Relaxed structures from a DFT study of Ir on Cd's site in CdS (P63mc)

They can include metastable forms and reference structures, such as a clean host or a free molecule. Learned potentials proposed many of the starting structures, and made any amorphous part.

A periodic cell (Cd23IrS24, charge +1, atomic moments summing to 1.5 μB), relaxed in r2SCAN+rVV10:
48
Lattice="8.2872 0 -6.7361 -4.1436 7.1769 -6.7361 4.1436 7.1769 6.7361" pbc="T T T"
S 4.079 4.776 -7.571
S 2.052 8.394 -7.62
S 6.183 8.364 -7.595
Cd 4.184 2.398 -6.727
Ir 8.27 2.373 -6.723
Cd 2.027 6.002 -6.715
Cd 6.112 5.992 -6.724
Cd 8.273 9.536 -6.748
Cd 4.125 9.596 -6.73
S 8.424 2.474 -4.402
S 6.246 13.219 -4.26
S 4.159 2.371 -4.181
S 2.029 5.975 -4.167
S 6.192 5.985 -4.198
S 0.045 9.568 -4.222
S 4.16 9.594 -4.199
S 8.294 9.581 -4.208
S -2.053 5.964 -4.149
Cd 6.3 1.249 -3.427
Cd 4.122 4.781 -3.382
Cd 8.284 4.841 -3.375
Cd -2.005 8.372 -3.387
Cd 2.11 8.374 -3.353
Cd 6.226 8.382 -3.376
Cd 0.035 11.954 -3.382
Cd 4.181 12.005 -3.401
Cd 8.268 11.974 -3.374
Cd 2.063 1.192 -3.321
Cd -0.008 4.736 -3.305
S 10.558 8.518 -0.894
S 4.126 11.965 -0.858
S 4.095 4.749 -0.839
S 8.3 4.823 -0.844
S 2.059 8.301 -0.813
S 6.273 8.354 -0.839
S -0.007 11.93 -0.847
S 1.851 1.182 -0.707
S -0.128 4.573 -0.696
Cd 10.398 6.032 -0.062
Cd 4.166 9.546 -0.064
Cd 4.091 2.358 -0.013
Cd 2.018 5.905 0.024
Cd 6.176 5.959 -0.007
Cd 2.054 13.067 0.057
S 6.231 6.003 2.536
S 4.198 9.582 2.484
S 2.094 5.988 2.553
Cd 2.112 8.412 3.253

A periodic cell (Cd23IrS24, charge +3), relaxed in r2SCAN+rVV10:
48
Lattice="8.2872 0 -6.7361 -4.1436 7.1769 -6.7361 4.1436 7.1769 6.7361" pbc="T T T"
Cd 2.017 8.326 -10.115
S 4.115 4.775 -7.578
S 2.065 8.387 -7.604
S 6.204 8.367 -7.611
Cd 4.089 2.444 -6.671
Ir 8.261 2.385 -6.745
Cd 2.053 5.994 -6.719
Cd 6.12 6.002 -6.739
Cd 8.288 9.544 -6.72
Cd 4.143 9.579 -6.715
Cd 6.23 13.08 -6.73
S 8.289 2.379 -4.512
S 4.136 2.405 -4.153
S 2.058 5.989 -4.181
S 6.21 5.984 -4.238
S 0.018 9.579 -4.223
S 4.153 9.579 -4.197
S 8.296 9.555 -4.182
S 6.226 13.16 -4.228
S -2.074 5.965 -4.149
Cd 0.02 4.743 -3.458
Cd 4.143 4.82 -3.385
Cd 8.275 4.869 -3.389
Cd -1.984 8.349 -3.387
Cd 2.094 8.381 -3.37
Cd 6.216 8.376 -3.376
Cd 0.045 11.948 -3.361
Cd 8.263 11.942 -3.371
Cd 4.154 11.965 -3.369
S 4.147 4.791 -0.854
S 8.286 4.792 -0.876
S 2.051 8.329 -0.837
S 6.261 8.352 -0.842
S 0.002 11.945 -0.834
S 4.119 12.001 -0.835
S 1.806 1.346 -0.716
S 0.013 4.483 -0.749
S 10.577 8.518 -0.746
Cd 4.152 9.563 -0.097
Cd 4.201 2.455 0.013
Cd 6.216 5.978 0.024
Cd 2.157 5.992 0.059
Cd 2.039 13.075 0.068
S 4.145 9.564 2.466
S 2.101 5.97 2.573
S 6.229 5.994 2.56
Cd 2.099 8.394 3.271
Cd 6.178 8.385 3.291

A periodic cell (Cd23IrS24, charge -1, atomic moments summing to 1.5 μB), relaxed in r2SCAN+rVV10 with forces of up to 0.21 eV/Å left:
48
Lattice="8.2872 0 -6.7361 -4.1436 7.1769 -6.7361 4.1436 7.1769 6.7361" pbc="T T T"
Cd 4.176 4.833 -10.109
S 4.116 4.784 -7.565
S 2.013 8.385 -7.623
S 6.21 8.296 -7.522
Cd 6.288 5.856 -6.755
Cd -2.102 6.086 -6.758
Cd 4.108 9.544 -6.771
Cd 2.038 5.995 -6.743
Ir 8.007 2.205 -6.415
S 4.155 2.364 -4.213
S -2.007 5.98 -4.198
S 2.051 5.965 -4.192
S 6.228 5.983 -4.2
S 0.058 9.574 -4.236
S 4.163 9.6 -4.217
S 8.296 9.619 -4.242
S 6.261 13.22 -4.237
S 8.473 2.51 -4.147
Cd 6.351 1.301 -3.47
Cd 4.15 4.766 -3.394
Cd 2.11 8.367 -3.377
Cd 6.245 8.389 -3.41
Cd 4.178 12.022 -3.421
Cd 8.334 4.876 -3.303
Cd -1.981 8.364 -3.327
Cd 2.059 1.232 -3.224
Cd 0.005 4.725 -3.237
S 10.445 8.427 -0.974
S 6.237 8.38 -0.87
S 0.011 11.953 -0.861
S 4.096 11.995 -0.872
S 4.118 4.761 -0.848
S 8.293 4.808 -0.769
S 2.057 8.289 -0.837
S 1.746 1.334 -0.701
S -0.057 4.398 -0.717
Cd 3.998 2.329 -0.059
Cd 1.932 5.829 -0.062
Cd 10.402 6.069 -0.058
Cd 4.136 9.571 -0.081
Cd 6.17 5.99 -0.006
Cd 8.363 9.536 -0.035
Cd -0.002 9.556 -0.044
S 4.21 9.595 2.444
S 2.103 6.004 2.48
S 6.228 6.04 2.536
Cd 2.124 8.418 3.246
Cd 4.165 4.794 3.33

A periodic cell (Cd23IrS24, charge -3), relaxed in r2SCAN+rVV10 with forces of up to 0.19 eV/Å left:
48
Lattice="8.2872 0 -6.7361 -4.1436 7.1769 -6.7361 4.1436 7.1769 6.7361" pbc="T T T"
Cd 4.204 4.785 -10.034
S 2.009 8.453 -7.808
S 4.104 4.848 -7.497
S 6.191 8.281 -7.532
Cd 4.064 9.627 -6.902
Cd -2.033 6.085 -6.779
Cd 2.019 6.134 -6.808
Cd 4.085 2.437 -6.663
Cd 6.336 5.845 -6.724
Ir 7.676 1.967 -6.261
S 0.097 9.543 -4.292
S 4.146 9.514 -4.296
S 8.286 9.601 -4.273
S 8.614 2.543 -4.182
S -1.983 5.901 -4.183
S 2.054 5.942 -4.223
S 6.271 5.951 -4.154
S 4.027 2.353 -4.135
S 6.21 13.051 -4.064
Cd 6.368 1.292 -3.895
Cd 4.158 4.758 -3.363
Cd -1.944 8.308 -3.355
Cd 2.106 8.331 -3.376
Cd 6.239 8.377 -3.415
Cd 4.094 11.892 -3.39
Cd 8.41 4.851 -3.23
Cd 0.037 4.703 -3.149
Cd 2.044 1.137 -3.008
S 10.186 8.543 -1.063
S 6.196 8.34 -0.878
S 0.048 11.951 -0.891
S 4.145 4.735 -0.814
S 2.041 8.27 -0.83
S 4.136 11.928 -0.835
S 8.527 4.912 -0.702
S -0.077 4.322 -0.646
S 1.491 1.303 -0.524
Cd 3.897 2.196 -0.176
Cd 1.911 5.776 -0.074
Cd 6.294 5.906 -0.053
Cd -0.039 9.566 -0.076
Cd 4.121 9.515 -0.026
Cd 10.895 6.469 0.232
S 2.138 6.036 2.459
S 6.232 6.015 2.511
S 4.28 9.577 2.484
Cd 2.156 8.448 3.209
Cd 4.165 4.76 3.291

A periodic cell (Cd23IrS24, charge -2, atomic moments summing to 0.8 μB), relaxed in r2SCAN+rVV10 with forces of up to 0.19 eV/Å left:
48
Lattice="8.2872 0 -6.7361 -4.1436 7.1769 -6.7361 4.1436 7.1769 6.7361" pbc="T T T"
Cd 4.18 4.842 -10.096
S 2.027 8.387 -7.803
S 4.087 4.797 -7.555
S 6.234 8.274 -7.552
Cd 4.088 9.509 -6.866
Cd -2.092 6.094 -6.752
Cd 2.008 6.055 -6.786
Cd 4.242 2.404 -6.658
Cd 6.264 5.834 -6.733
Ir 7.736 2.155 -6.228
S 0.139 9.568 -4.293
S 4.18 9.587 -4.281
S 8.33 9.626 -4.253
S -1.977 5.947 -4.178
S 2.04 5.971 -4.217
S 6.223 6.01 -4.178
S 6.251 13.187 -4.21
S 4.02 2.378 -4.132
S 8.64 2.618 -4.135
Cd 6.375 1.402 -3.806
Cd 4.139 4.78 -3.383
Cd -1.905 8.354 -3.38
Cd 2.154 8.362 -3.373
Cd 6.265 8.429 -3.414
Cd 4.162 12.002 -3.439
Cd 8.347 4.941 -3.284
Cd 0.033 4.696 -3.182
Cd 2.014 1.189 -3.081
S 10.354 8.401 -0.952
S 6.26 8.399 -0.876
S 0.025 11.933 -0.878
S 4.087 11.969 -0.883
S 4.13 4.754 -0.831
S 8.308 4.812 -0.751
S 2.067 8.246 -0.835
S -0.098 4.356 -0.657
S 1.66 1.341 -0.587
Cd 4.002 2.255 -0.148
Cd 0.009 9.541 -0.056
Cd 4.141 9.547 -0.087
Cd 1.922 5.762 -0.034
Cd 6.181 6.01 -0.01
Cd 10.442 6.064 -0.019
S 4.245 9.598 2.439
S 6.217 6.044 2.537
S 2.127 6.064 2.494
Cd 4.156 4.769 3.305
Cd 2.175 8.473 3.278

A periodic cell (Cd23IrS24, atomic moments summing to 2.3 μB), relaxed in r2SCAN+rVV10:
48
Lattice="8.2872 0 -6.7361 -4.1436 7.1769 -6.7361 4.1436 7.1769 6.7361" pbc="T T T"
S 4.124 4.773 -7.574
S 6.205 8.348 -7.588
S 2.053 8.378 -7.586
Cd 6.226 5.936 -6.767
Cd 4.173 2.378 -6.731
Ir 8.276 2.384 -6.735
Cd -2.101 6.014 -6.731
Cd 2.055 5.979 -6.741
Cd 4.139 9.562 -6.734
Cd 8.278 9.553 -6.743
S 8.294 2.394 -4.35
S 4.146 2.388 -4.187
S -2.054 5.985 -4.186
S 2.067 5.983 -4.198
S 6.223 5.98 -4.223
S 0.007 9.576 -4.216
S 4.156 9.577 -4.196
S 8.309 9.565 -4.199
S 6.226 13.167 -4.221
Cd 6.25 1.211 -3.393
Cd 4.151 4.792 -3.381
Cd 8.291 4.763 -3.398
Cd -2.082 8.394 -3.395
Cd 2.078 8.38 -3.373
Cd 6.233 8.368 -3.378
Cd 4.155 11.979 -3.377
Cd 8.292 11.965 -3.38
Cd 2.064 1.213 -3.337
Cd 0.009 4.769 -3.344
S 8.291 4.782 -0.854
S 1.932 1.268 -0.78
S -0.002 4.625 -0.788
S 4.135 4.783 -0.839
S 2.058 8.337 -0.835
S 6.235 8.37 -0.838
S 10.477 8.444 -0.787
S -0.004 11.952 -0.835
S 4.112 11.978 -0.837
Cd 4.103 2.383 -0.022
Cd 2.042 5.94 0.007
Cd 6.21 5.973 -0.004
Cd 10.362 6.006 -0.029
Cd 4.138 9.564 -0.036
S 6.222 6.002 2.54
S 4.157 9.576 2.5
S 2.075 5.997 2.551
Cd 4.153 4.788 3.359
Cd 2.106 8.393 3.39

A periodic cell (Cd23IrS24, charge +2, atomic moments summing to 0.7 μB), relaxed in r2SCAN+rVV10 with forces of up to 0.18 eV/Å left:
48
Lattice="8.2872 0 -6.7361 -4.1436 7.1769 -6.7361 4.1436 7.1769 6.7361" pbc="T T T"
S 4.111 4.77 -7.575
S 2.05 8.384 -7.613
S 6.173 8.387 -7.632
Cd 6.252 13.11 -6.761
Cd 4.171 2.415 -6.695
Cd 2.043 5.986 -6.717
Cd 6.103 6.029 -6.723
Cd 8.273 9.517 -6.727
Cd 4.119 9.597 -6.722
S 8.288 2.474 -4.523
S 4.142 2.397 -4.163
S -2.062 5.968 -4.154
S 2.034 5.987 -4.173
S 6.18 6.012 -4.21
S 0.009 9.564 -4.237
S 4.15 9.587 -4.201
S 8.316 9.553 -4.18
S 6.24 13.178 -4.24
Cd 6.215 1.191 -3.404
Cd 4.121 4.81 -3.379
Cd 8.265 4.871 -3.406
Cd -2.041 8.376 -3.424
Cd 2.09 8.382 -3.365
Cd 6.222 8.4 -3.363
Cd 0.037 11.937 -3.374
Cd 4.169 11.985 -3.385
Cd 8.273 11.953 -3.375
Cd 0.006 4.754 -3.338
S 8.292 4.809 -0.881
S 1.824 1.204 -0.755
S 4.108 4.762 -0.844
S 2.064 8.327 -0.826
S 6.286 8.354 -0.826
S 10.633 8.489 -0.75
S 0.005 11.908 -0.842
S 4.133 11.967 -0.847
S -0.057 4.585 -0.663
Cd 4.172 9.549 -0.066
Ir 0.038 2.409 -0.042
Cd 4.119 2.389 -0.019
Cd 6.189 5.957 -0.009
Cd 2.105 5.976 0.067
Cd 2.053 13.041 0.056
S 6.226 5.974 2.53
S 4.179 9.591 2.493
S 2.102 5.995 2.589
Cd 2.136 8.409 3.308
Cd 6.199 8.354 3.319

A periodic cell (Cd23IrS24, charge -1, atomic moments summing to 1.6 μB), relaxed in r2SCAN+rVV10 with forces of up to 0.21 eV/Å left:
48
Lattice="8.2872 0 -6.7361 -4.1436 7.1769 -6.7361 4.1436 7.1769 6.7361" pbc="T T T"
Cd 6.118 8.406 -10.17
S 4.097 4.741 -7.556
S 2.045 8.36 -7.611
S 6.155 8.401 -7.612
Cd -0.08 9.486 -6.763
Cd 2.037 5.965 -6.743
Cd 6.136 6.015 -6.738
Cd 8.25 9.524 -6.727
Cd 4.093 9.585 -6.731
S 8.29 2.4 -4.497
S 4.13 2.356 -4.173
S -2.085 5.964 -4.174
S 2.038 5.955 -4.193
S 6.188 5.962 -4.186
S -0.015 9.538 -4.211
S 4.131 9.547 -4.188
S 8.3 9.531 -4.177
S 6.209 13.149 -4.219
Cd 6.304 1.228 -3.443
Cd 8.267 4.685 -3.41
Cd 4.121 4.756 -3.358
Cd 2.051 8.347 -3.352
Cd -0.02 11.926 -3.361
Cd 8.269 11.939 -3.365
Cd 4.144 11.956 -3.374
Cd 2.057 1.162 -3.305
Cd -0.029 4.767 -3.284
Cd 6.213 8.35 -3.344
Cd 10.382 8.374 -3.244
S 8.28 4.799 -0.851
S 1.963 1.11 -0.769
S 4.073 4.737 -0.808
S 2.049 8.324 -0.811
S 6.247 8.338 -0.805
S -0.038 11.917 -0.819
S 4.137 11.894 -0.836
S -0.115 4.747 -0.749
S 10.593 8.51 -0.72
Ir 0.176 2.499 -0.156
Cd 1.982 5.921 0.048
Cd 6.167 5.925 -0.011
Cd 10.357 6.072 -0.046
Cd 4.145 9.506 0.019
Cd 8.376 9.507 0.008
Cd 2.06 13.079 0.015
S 6.195 5.953 2.537
S 2.052 5.99 2.59
S 4.145 9.56 2.551

A periodic cell (Cd23IrS24, charge -1, atomic moments summing to 1.5 μB), relaxed in r2SCAN+rVV10 with forces of up to 0.25 eV/Å left:
48
Lattice="8.2872 0 -6.7361 -4.1436 7.1769 -6.7361 4.1436 7.1769 6.7361" pbc="T T T"
Cd 4.114 4.851 -10.111
Cd 6.05 8.487 -10.148
S 4.098 4.823 -7.568
S 6.153 8.373 -7.587
S 1.99 8.412 -7.516
Cd 4.233 2.393 -6.783
Cd 6.263 5.932 -6.78
Cd 2.012 5.99 -6.728
Cd -2.141 6.052 -6.75
Cd 4.098 9.603 -6.736
Cd 8.219 9.582 -6.729
S 4.099 2.459 -4.235
S 8.121 2.535 -4.22
S 1.985 6.011 -4.183
S -2.095 6.059 -4.194
S 6.156 6.062 -4.22
S -0.098 9.618 -4.221
S 4.078 9.618 -4.187
S 8.277 9.615 -4.18
S 6.176 13.228 -4.198
Cd 4.096 4.845 -3.382
Cd 1.98 8.417 -3.39
Cd 6.177 8.441 -3.369
Cd 4.1 12.029 -3.389
Cd 6.143 1.266 -3.32
Cd 8.223 4.882 -3.321
Cd -0.067 4.798 -3.249
Cd 10.369 8.449 -3.245
S 1.945 1.236 -0.939
S 4.058 4.831 -0.835
S 8.274 4.856 -0.78
S 1.992 8.357 -0.844
S 6.216 8.42 -0.826
S -0.065 11.984 -0.82
S 4.07 11.994 -0.847
S -0.04 4.499 -0.72
S 10.603 8.562 -0.719
Cd 3.994 2.416 -0.041
Cd 1.912 5.942 0.003
Cd 6.144 6.007 -0.023
Cd 10.343 6.146 -0.019
Cd 4.081 9.579 -0.05
Ir 0.197 2.292 0.213
S 6.147 6.005 2.514
S 4.086 9.637 2.479
S 2.01 6.074 2.556
Cd 6.165 8.427 3.281
Cd 4.066 4.831 3.37

A periodic cell (Cd23IrS24, charge -1, atomic moments summing to 1.6 μB), relaxed in r2SCAN+rVV10 with forces of up to 0.23 eV/Å left:
48
Lattice="8.2872 0 -6.7361 -4.1436 7.1769 -6.7361 4.1436 7.1769 6.7361" pbc="T T T"
Cd 6.132 8.427 -10.171
Cd 4.14 4.795 -10.108
S 4.114 4.767 -7.565
S 2.061 8.379 -7.613
S 6.175 8.41 -7.615
Cd 6.171 6.018 -6.752
Cd 4.237 2.354 -6.743
Cd 2.053 5.983 -6.748
Cd 4.114 9.599 -6.737
Cd 8.263 9.551 -6.736
S 8.298 2.414 -4.497
S 4.143 2.387 -4.187
S -2.063 5.987 -4.18
S 2.045 5.978 -4.197
S 6.207 5.986 -4.197
S -0.006 9.567 -4.216
S 4.145 9.568 -4.194
S 8.314 9.563 -4.186
S 6.221 13.177 -4.226
Cd 6.305 1.254 -3.442
Cd 8.279 4.702 -3.416
Cd 4.136 4.788 -3.371
Cd 2.06 8.373 -3.364
Cd 6.231 8.374 -3.357
Cd 4.159 11.978 -3.382
Cd 2.076 1.186 -3.326
Cd -0.014 4.778 -3.285
Cd 10.392 8.396 -3.258
S 8.298 4.813 -0.859
S 2.005 1.11 -0.791
S 4.082 4.763 -0.821
S 2.055 8.337 -0.822
S 6.258 8.351 -0.817
S -0.024 11.944 -0.828
S 4.158 11.904 -0.844
S -0.096 4.715 -0.749
S 10.595 8.529 -0.731
Ir 0.2 2.461 -0.153
Cd 10.368 6.093 -0.051
Cd 4.083 2.337 -0.032
Cd 1.98 5.935 0.033
Cd 6.182 5.939 -0.023
Cd 4.155 9.513 0.006
Cd 2.084 13.084 0.012
S 6.212 5.976 2.525
S 4.158 9.576 2.538
S 2.059 6.013 2.577
Cd 4.135 4.782 3.364

A periodic cell (Cd47IrS48, charge +1, atomic moments summing to 1.5 μB), relaxed in r2SCAN+rVV10:
96
Lattice="0 0 13.4722 12.4308 7.1769 0 0 14.3539 0" pbc="T T T"
Ir 0.001 2.389 0.007
Cd 4.066 2.372 0.024
Cd 2.019 5.922 0.023
Cd 2.039 13.033 0.044
Cd 6.185 13.154 0.014
Cd 10.242 13.184 0.046
Cd 12.414 16.712 0.015
S 0.183 2.491 2.311
S 2.118 6.009 2.547
S 6.225 5.983 2.531
S 10.412 6.037 2.49
S 0.027 9.572 2.548
S 4.196 9.573 2.523
S 8.368 9.581 2.493
S 6.235 13.173 2.548
S 4.194 16.766 2.546
S 8.32 16.783 2.524
S 2.091 13.137 2.562
S 10.356 13.177 2.563
Cd 8.329 4.833 3.338
Cd 6.282 8.381 3.338
Cd 10.486 8.441 3.279
Cd 4.166 4.793 3.416
Cd 0.031 4.861 3.352
Cd 2.119 8.405 3.383
Cd 0.001 11.961 3.385
Cd 4.178 11.952 3.387
Cd 8.29 11.958 3.386
Cd 2.158 15.529 3.354
Cd 6.269 15.569 3.382
Cd 10.373 15.578 3.388
S 10.417 8.402 5.823
S 0.009 4.786 5.878
S 4.139 4.779 5.95
S 8.307 4.802 5.879
S 2.093 8.362 5.921
S 6.242 8.376 5.879
S 0.012 11.962 5.917
S 4.149 11.957 5.922
S 8.296 11.968 5.917
S 2.082 15.552 5.879
S 6.22 15.569 5.92
S 10.362 15.552 5.922
Cd 0.035 2.409 6.731
Cd 6.231 5.986 6.719
Cd 10.373 6.012 6.697
Cd 0.016 9.562 6.731
Cd 4.17 9.559 6.742
Cd 8.323 9.56 6.692
Cd 2.081 13.168 6.744
Cd 6.218 13.17 6.733
Cd 10.375 13.155 6.744
Cd 8.296 16.77 6.739
Cd 2.062 5.976 6.777
Cd 4.14 16.735 6.779
S 8.292 9.56 9.242
S 10.36 20.33 9.245
S 0.03 2.402 9.259
S 2.022 5.948 9.326
S 6.201 5.963 9.263
S 4.149 9.546 9.285
S 0.008 9.552 9.27
S 10.379 13.148 9.291
S 2.082 13.169 9.293
S 6.211 13.161 9.271
S 4.098 16.708 9.327
S 8.278 16.748 9.283
Cd 10.378 8.376 9.992
Cd 4.132 4.77 10.09
Cd 8.283 4.79 10.097
Cd 2.073 8.358 10.115
Cd 6.229 8.353 10.097
Cd 0.008 11.948 10.061
Cd 4.153 11.943 10.095
Cd 8.285 11.962 10.06
Cd 6.212 15.548 10.116
Cd 10.357 15.555 10.094
Cd 2.026 1.175 10.192
Cd 12.396 11.923 10.19
S 4.093 4.752 12.638
S 8.308 4.837 12.639
S 6.277 8.359 12.639
S 10.588 8.499 12.574
S 4.128 11.936 12.639
S 8.244 11.96 12.605
S 10.331 15.542 12.639
S 12.412 19.091 12.605
S 2.055 8.317 12.659
S 6.159 15.557 12.66
S 1.843 1.166 12.801
S 12.298 11.775 12.796
Cd 10.409 6.028 13.427
Cd 8.357 9.582 13.43
Cd 6.177 5.954 13.468
Cd 4.161 9.521 13.456
Cd 8.257 16.778 13.457

A periodic cell (Cd47IrS48, charge +3), relaxed in r2SCAN+rVV10:
96
Lattice="0 0 13.4722 12.4308 7.1769 0 0 14.3539 0" pbc="T T T"
Cd 4.198 2.453 0.032
Cd 2.152 5.993 0.047
Cd 6.223 5.986 0.016
Cd 8.235 9.63 0.048
Cd 6.199 13.154 0.019
Cd 10.258 13.175 0.03
Cd 12.423 16.73 0.017
Cd 10.384 20.251 0.03
Cd 2.037 13.063 0.055
S 0.011 2.395 2.217
S 4.147 2.412 2.532
S 2.089 5.966 2.545
S 6.223 5.983 2.539
S 0.002 9.56 2.539
S 4.145 9.567 2.523
S 8.295 9.587 2.545
S 10.34 13.147 2.531
S 6.21 13.159 2.541
S 8.289 16.743 2.515
S 10.381 20.323 2.53
S 2.056 13.146 2.55
Cd 4.175 4.797 3.413
Cd 10.293 8.324 3.358
Cd 2.079 8.389 3.386
Cd 6.201 8.368 3.387
Cd 4.159 11.944 3.391
Cd 8.262 11.979 3.413
Cd 12.425 12.052 3.357
Cd 2.155 15.509 3.358
Cd 6.235 15.546 3.382
Cd 10.355 15.564 3.381
Cd 8.281 19.123 3.379
Cd 12.429 19.104 3.414
S 2.06 1.203 5.863
S 0 4.767 5.861
S 4.143 4.78 5.934
S 2.076 8.361 5.91
S 6.22 8.378 5.911
S 10.374 8.377 5.862
S 4.134 11.96 5.914
S 8.29 11.96 5.933
S 10.357 15.536 5.906
S 6.206 15.555 5.907
S 8.297 19.138 5.905
S 12.429 19.137 5.935
Cd 0.002 2.39 6.688
Cd 2.07 5.978 6.73
Cd 6.226 5.983 6.725
Cd 10.357 5.979 6.734
Cd -0.001 9.554 6.725
Cd 4.143 9.566 6.741
Cd 8.288 9.565 6.727
Cd 2.071 13.158 6.729
Cd 6.206 13.161 6.726
Cd 10.364 13.154 6.735
Cd 4.143 16.742 6.737
Cd 8.287 16.742 6.726
S 0.005 2.388 9.239
S 2.06 5.968 9.291
S 6.225 5.983 9.264
S 10.361 5.993 9.294
S 0.003 9.556 9.262
S 4.144 9.566 9.284
S 8.3 9.558 9.288
S 10.377 13.142 9.294
S 2.073 13.169 9.29
S 6.209 13.157 9.264
S 4.128 16.735 9.296
S 8.288 16.74 9.27
Cd 2.056 1.197 10.027
Cd 0.006 4.761 10.027
Cd 10.374 8.381 10.014
Cd 4.163 4.792 10.055
Cd 2.073 8.376 10.088
Cd 6.208 8.367 10.088
Cd 0.003 11.936 10.053
Cd 4.15 11.954 10.087
Cd 8.271 11.967 10.051
Cd 6.224 15.542 10.08
Cd 10.359 15.554 10.074
Cd 8.28 19.126 10.078
S 4.141 4.784 12.604
S 8.305 4.811 12.627
S 2.049 8.337 12.636
S 6.252 8.378 12.636
S 4.116 11.986 12.636
S 8.274 11.956 12.601
S 6.176 15.54 12.63
S 10.368 15.516 12.624
S 12.429 19.129 12.602
S 1.824 1.316 12.747
S 10.608 8.519 12.733
S 12.416 11.676 12.747
Ir 0.005 2.389 13.459
Cd 4.139 9.564 13.467
Cd 8.28 16.742 13.459

A periodic cell (Cd47IrS48, charge -1, atomic moments summing to 1.5 μB), relaxed in r2SCAN+rVV10:
96
Lattice="0 0 13.4722 12.4308 7.1769 0 0 14.3539 0" pbc="T T T"
Cd 6.189 5.961 0
Cd 6.186 13.146 0.017
Cd 12.411 16.719 0.018
Ir 12.086 9.368 0.354
S 2.134 6.046 2.531
S 6.221 5.978 2.545
S 10.395 6.024 2.493
S 4.203 9.592 2.542
S 8.352 9.565 2.49
S 2.111 13.157 2.53
S 10.385 13.181 2.527
S 4.235 16.759 2.53
S 8.34 16.773 2.543
S 0.267 2.54 2.561
S 0.035 9.582 2.562
S 6.254 13.171 2.562
Cd 10.569 8.484 3.156
Cd 8.327 4.83 3.342
Cd 6.285 8.377 3.341
Cd 8.334 11.945 3.344
Cd 0.019 11.995 3.349
Cd 4.14 4.777 3.397
Cd 0.055 4.902 3.394
Cd 2.13 8.419 3.396
Cd 4.176 11.978 3.387
Cd 2.208 15.528 3.398
Cd 6.286 15.567 3.396
Cd 10.393 15.557 3.387
S 10.386 8.384 5.76
S 0.006 4.822 5.926
S 4.133 4.775 5.945
S 8.291 4.786 5.888
S 2.089 8.365 5.939
S 6.224 8.37 5.888
S 0.025 11.96 5.897
S 4.146 11.962 5.932
S 8.302 11.977 5.893
S 2.109 15.531 5.928
S 10.362 15.546 5.932
S 6.217 15.562 5.939
Cd 0.01 2.396 6.65
Cd 6.221 5.98 6.736
Cd 10.375 6.014 6.661
Cd 0.009 9.571 6.748
Cd 8.328 9.56 6.662
Cd 6.227 13.157 6.748
Cd 2.071 5.977 6.82
Cd 4.165 9.567 6.761
Cd 2.074 13.159 6.798
Cd 10.364 13.152 6.795
Cd 4.142 16.743 6.821
Cd 8.297 16.759 6.761
S 0 2.388 9.183
S 8.257 9.569 9.207
S 10.348 20.294 9.207
S 6.197 5.962 9.281
S 4.129 9.555 9.303
S 6.212 13.149 9.289
S 10.391 13.129 9.33
S 2.068 13.188 9.333
S 8.27 16.726 9.304
S 12.428 16.735 9.289
S 2.014 5.937 9.354
S 4.08 16.707 9.355
Cd 10.356 8.36 9.969
Cd 4.124 4.766 10.139
Cd 8.283 4.781 10.12
Cd 2.058 8.346 10.143
Cd 6.221 8.36 10.119
Cd 8.292 11.945 10.111
Cd 4.138 11.956 10.133
Cd 6.187 15.54 10.145
Cd 10.357 15.536 10.131
Cd 12.424 19.14 10.113
Cd 1.962 1.218 10.284
Cd 12.404 11.85 10.286
S 10.434 8.409 12.487
S 8.262 11.966 12.646
S 12.423 19.108 12.648
S 4.107 4.76 12.674
S 2.036 8.288 12.682
S 6.222 8.373 12.657
S 4.091 11.963 12.674
S 10.336 15.5 12.672
S 6.121 15.554 12.683
S 8.291 19.133 12.658
S 1.71 1.316 12.807
S 12.36 11.583 12.808
Cd 10.379 6.056 13.411
Cd 8.375 9.546 13.406
Cd 10.422 13.068 13.443
Cd 2.024 13.249 13.446
Cd 3.943 2.336 13.459
Cd 1.929 5.836 13.46
Cd 4.108 9.538 13.469
Cd 8.239 16.718 13.471
